DFT results

| Formula | Symmetry | System | observed | Method | Remark | Result |
|---|---|---|---|---|---|---|
| TiInSeS | R3m | - | - | BEEF-vdW | - | average volume per atom 22.9 Å3/atom |
| Cd2Au5Ag | I4/mmm, #139 | - | - | r2SCAN meta-GGA | without LO-TO splitting | maximum zone-center phonon frequency (no LO-TO splitting) 150 cm-1 |
| SrBa2SeO6 | Fm-3m, #225 | - | - | r2SCAN meta-GGA | - | lattice parameter a 8.378 angstrom; density 6.067 g/cm3; average nearest-neighbor distance 2.101 angstrom |
| V2TiTaN4 | Pmm2, #25 | - | - | DFT (PBEsol) | - | lowest Γ-point phonon frequency excluding acoustic modes (imaginary reported as negative) 207.3 cm-1; electron-phonon mass enhancement parameter λ 0.291; electron MFP at 300 K 4.489 nm |
| ZnInAlS4 | I-4 | - | - | HSE06 hybrid DFT | - | calculated Eg^dir 3.303 eV; Hill shear modulus 24.22 GPa; Young's modulus (Voigt–Reuss–Hill average) 61.00 GPa; C11 60.88 GPa; C12 29.15 GPa; C13 34.62 GPa |
| Ta2W4Mo | R-3m | - | - | r2SCAN meta-GGA | without LO-TO splitting | maximum zone-center phonon frequency (no LO-TO splitting) 240 cm-1 |
| Bi3PS2 | Immm, #71 | - | - | DFT (PBEsol) | - | formation energy from the elements -0.11 eV/atom |
| InAl2PAs2 | I-4m2 | - | - | GFN1-xTB (tight binding) | - | Hill shear modulus 16.49 GPa; Young's modulus (Voigt–Reuss–Hill average) 45.59 GPa; C11 99.44 GPa; C12 41.21 GPa; C13 54.97 GPa; C33 81.44 GPa |
| Ti2S4Br3Cl | P1, #1 | in the unit cell of Hf2S4Br3Cl | - | DFT-LDA | - | calculated electronic band gap 0.64 eV |
| Cd4SnSe5 | I4/mmm | - | - | DFT (PBEsol) | - | lowest Γ-point phonon frequency excluding acoustic modes (imaginary reported as negative) 32.56 cm-1 |
| TeBiBr | P3m1, #156 | - | band gap 0.54 eV | HLE17 | - | calculated electronic band gap 1.68 eV |
| Ba2LaRuO6 | P-1 | at 8 GPa | Ba2LaRuO6 (P-1) at ambient pressure: volume 15.59 Å³/atom (diffraction) | HSE06 hybrid DFT | not the ground state | average volume per atom 14.7 Å3/atom |
| PtYAs | P63mc, #186 | - | - | WC | - | formation energy from the elements -1.24 eV/atom |
| BeTe | F-43m | +1.5% biaxial strain in the (111) plane | unstrained BeTe (zincblende, F-43m): band gap 2.7 eV | DD-PBE0 | - | calculated electronic band gap 2.69 eV |
| InPtMg | F-43m, #216 | - | - | DFT-LDA | - | formation energy from the elements -0.61 eV/atom |
| HfCu2Br6 | R-3, #148 | - | - | optB88-vdW | - | average volume per atom 27.0 Å3/atom |
| La2Rh3Au | R-3m | - | - | revTPSS | - | density of states within about 0.2 eV of the Fermi energy 0.653 states/eV per atom |
| Sc2MgO4 | Cmce, #64 | - | - | HSE06 hybrid DFT | - | average volume per atom 11.5 Å3/atom |
| Pd2B | I4/mcm, #140 | - | - | HSE06 hybrid DFT | - | formation energy from the elements -0.18 eV/atom |
| In2Al4P5As | P3m1 | - | - | DFT (PBEsol) | - | CBM effective mass 0.33 m₀ |
| TaPt | Pmma | - | - | r²SCAN+SOC | - | average volume per atom 16.2 Å3/atom |
| NaK3C4N4 | Pm, #6 | - | - | MGGAC | - | CBM effective mass 1.74 m₀ |
| RaSnO3 | Pm-3m | - | - | DFT-LDA | doubtful: the k-mesh, or the interpolation on it, may be too coarse | εs 18.3 |
| theta-aluminium oxide | C2/m, #12 | - | Al2O3 (corundum, R-3c): static permittivity 9.8 (substrate ceramic) | DFT (PBEsol) | - | εs 8.9 |
| ordered CdS0.2Se0.8 | R3m, #160 | - | - | HISS | - | calculated Eg^dir 1.938 eV; hole effective mass (harmonic mean over directions) 0.331 m₀ |
| Pb2Cu2ScCa | P-3m1, #164 | (0001) plane strained biaxially by +1% | - | DFT (PBEsol) | - | lowest Γ-point phonon frequency excluding acoustic modes (imaginary reported as negative) 61.27 cm-1 |
| Hf2ZrN | Immm | - | - | DFT (PBEsol) | - | average volume per atom 17.2 Å3/atom |
| indium monophosphide | P63/mmc, #194 | pressure: 2 GPa | InP (F-43m): highest zone-centre phonon 304 cm⁻¹ (at room temperature, by Raman scattering, on a single crystal) | optB88-vdW | without LO-TO splitting | maximum zone-center phonon frequency (no LO-TO splitting) 238 cm-1 |
| KFr2AsH2F4 | I4/mmm, #139 | - | - | r2SCAN meta-GGA | - | formation energy from the elements -1.75 eV/atom |
| NiAsSe | Pmn21 | - | - | HSE06 hybrid DFT | - | calculated electronic band gap 0.00 eV |
| La3As2Sb | P-3m1 | - | - | r2SCAN meta-GGA | - | formation energy from the elements -1.73 eV/atom |
| calcium dicarbide | P42/mnm, #136 | - | CaC2 (I4/mmm): highest zone-centre phonon 1860 cm⁻¹ (powder) | rVV10 | without LO-TO splitting | maximum zone-center phonon frequency (no LO-TO splitting) 1898 cm-1 |